Computed values

We ran TM on orthorhombic HfZr2N [Immm, no. 71] (remark: doubtful: it includes the strain energy of another functional's geometry) and found that its formation energy per atom is -1.0 eV per atom.
When the orthorhombic Ca2ZrO4 (010) surface [Pbam, no. 55] (d_slab = 14.7 Å) is calculated with DFT-r2SCAN, the conduction band minimum below the vacuum level is 1.2 eV.
When the tetragonal ZrNb4Mn5 (110) surface [P4/mmm, no. 123] (d_slab = 8.6 Å) is calculated with DFT (LDA) (remark: doubtful: it includes the strain energy of another functional's geometry), the surface energy γ is 3.0 J m⁻².
When the monoclinic NaSbS2 (001) surface [C2/c, no. 15] (d_slab = 5.7 Å) is calculated with DFT-HSE06, the calculated minimum direct band gap is 1.860 eV. When NaSbS2 (alloy, Fm-3m) is measured, the smallest direct gap is 2.0 eV (film, optical absorption).
When a neutral Y vacancy in cubic YIn3N4 [Pm-3m, no. 221] (supercell of 32 atoms) is calculated with LDA (VWN) (remark: doubtful: the average over energy may be far from the value at the Fermi level itself, and can even change the other way), the density of states N(E) averaged over approximately EF ± 0.4 eV is 0.573 states/eV per atom.
We ran HSE12 on a neutral Mo vacancy in cubic V3Mo [Fm-3m, no. 225] (supercell of 32 atoms) and found that its density of states N(E) averaged over approximately EF ± 0.4 eV is 0.982 states/eV per atom.
We ran DFT-HSE06 on the (001) surface of Ca5Se4Te [I4/m] (11.9 Å film) and found that its surface energy γ is 0.4 J m⁻².
When a neutral Ru interstitial in SrCaRu2Ge2 [P4mm] (24-atom cell) is calculated with DFT-HSE06, the density of states N(E) averaged over approximately EF ± 0.4 eV is 0.283 states/eV per atom.
When tetragonal Cs2CaI2Cl2 [I4/mmm, no. 139] is calculated with DFT-HSE06, the ρ_calc is 3.142 g cm⁻³, the ⟨dNN⟩ is 2.995 Å, the a-axis length is 6.257 Å, the lattice constant c is 17.02 Å, the average I nearest-neighbor distance is 3.128 Å and the average Cl nearest-neighbor distance is 2.676 Å.
We ran HSE12s on the orthorhombic Fe5Pt2PdNi2 (110) surface [Pmmm, no. 47] (d_slab = 6.4 Å) (remark: doubtful: it includes the strain energy of another functional's geometry) and found that its surface energy γ is 1.5 J m⁻².
We ran optB86b-vdW on a Se atom occupying a P lattice site (site 1 of 2) in hexagonal Sc4P3Te [P63/mmc, no. 194] (site fraction 1/18) and found that its density of states N(E) averaged over approximately EF ± 0.4 eV is 0.316 states/eV per atom.
When an Ag atom occupying a Mg lattice site in hexagonal MgAlB4 [P6/mmm, no. 191] (site fraction 1/4) is calculated with DFT-PBEsol, the ΔE_sub is 1.9 eV.
We ran DFT-r2SCAN on BaBi5 [Immm] and found that its calculated electronic band gap is 0.0 eV.
We ran DFT-PBEsol on WAl3 [Pmm2] and found that its density of states N(E) averaged over approximately EF ± 0.4 eV is 0.344 states/eV per atom.
We ran DFT-HSE06 on a sheet of SnGeS2Se2 [P21/m] (2 layers) (remark: doubtful) and found that its electron band mass is 0.30 m_e.
We ran DFT-HSE06 on cubic MoCo2Al [Fm-3m, no. 225] and found that its calculated electronic band gap is 0.0 eV.
When an isolated sheet of monoclinic TeSe2 [C2/m, no. 12] (1L) is calculated with DFT (LDA), the electron band mass is 0.29 m_e.
When tetragonal FePtPdNi [I-4m2, no. 119] is calculated with PET-OMat-S (machine-learned potential), the frequency of the lowest Γ-point optical mode (negative values denote imaginary frequencies) is 127.3 cm⁻¹.
We ran DFT-HSE06 on a P atom occupying a Te lattice site (next to 3 Cd and 1 Hg) in monoclinic MgCdHg3Te5 [Cm, no. 8] (site fraction 1/15) and found that its calculated max. energy gap near EF is 0.560 eV and its calculated HOMO-LUMO energy gap ΔEHL is 0.000 eV.
When the hexagonal SrAs2O6 (10-11) surface [P63/mcm, no. 193] (d_slab = 3.9 Å) is calculated with DFT-PBEsol, the conduction band minimum below the vacuum level is 4.3 eV.
When monoclinic Mg6Cd2Zn4Te3S9 [Pm, no. 6] is calculated with DFT-PBEsol, the ρ_calc is 3.758 g cm⁻³, the ⟨dNN⟩ is 2.449 Å, the a-axis length is 7.024 Å, the b-axis lattice constant is 4.076 Å, the lattice constant c is 20.24 Å and the ∠(a, c) of the conventional cell is 96.34 °.
When monoclinic Nb2Pt3S2Se8 [C2/m, no. 12] is calculated with r²SCAN+D3(BJ), the ρ_calc is 7.692 g cm⁻³, the ⟨dNN⟩ is 2.484 Å, the a-axis length is 22.20 Å, the b-axis lattice constant is 3.592 Å, the lattice constant c is 8.308 Å and the ∠(a, c) of the conventional cell is 107.1 °.
We ran SCAN+rVV10 on the (100) surface of K2PdS2 [Immm] (10.8 Å film) (remark: doubtful: it includes the strain energy of another functional's geometry) and found that its surface energy γ is 1.0 J m⁻².
When tetragonal Ag3AuIn8 [P422, no. 89] is calculated with SG4 (remark: doubtful), the density of states N(E) averaged over approximately EF ± 0.4 eV is 0.350 states/eV per atom.
We ran DFT-r2SCAN on a (10-10) thin film of MgYAl (~9 Å thick) and found that its calculated electronic band gap is 0.0 eV.
When a P atom occupying a Se lattice site in hexagonal Zr5Pb3Se [P63/mcm, no. 193] (site fraction 1/4) is calculated with DFT-HSE06, the density of states N(E) averaged over approximately EF ± 0.4 eV is 0.367 states/eV per atom.
We ran r²SCAN+D3(BJ)-ATM on the orthorhombic NbRuP (001) surface [Pnma, no. 62] (d_slab = 3.6 Å) and found that its workfunction is 4.0 eV.
When the rhombohedral CoNi3Cu4 (11-20) surface [R3m, no. 160] (d_slab = 3.7 Å) is calculated with DFT-PBEsol, the surface energy γ is 2.4 J m⁻².
When trigonal Au2Cu4Sn5Bi [P3m1, no. 156] is calculated with r²SCAN+SOC, the density of states N(E) averaged over approximately EF ± 0.4 eV is 0.346 states/eV per atom.
We ran r²SCAN+SOC on the tetragonal Y2IrIn (110) surface [P4/mmm, no. 123] (d_slab = 9.7 Å) and found that its workfunction is 3.5 eV.
We ran DFT-HSE06 on the tetragonal ordered Hf2Ge0.5Si0.5 (101) surface [P4/mcc, no. 124] (d_slab = 6.1 Å) and found that its calculated electronic band gap is 0.0 eV.
When a Sr atom occupying a Nb lattice site in 2H-NbS2 (site fraction 1/8) is calculated with rev-vdW-DF2 (remark: doubtful: the cells may differ in a second way, such as a distortion that only some of them made, so their differences needn't come from the stated change), the density of states N(E) averaged over approximately EF ± 0.4 eV is 0.623 states/eV per atom.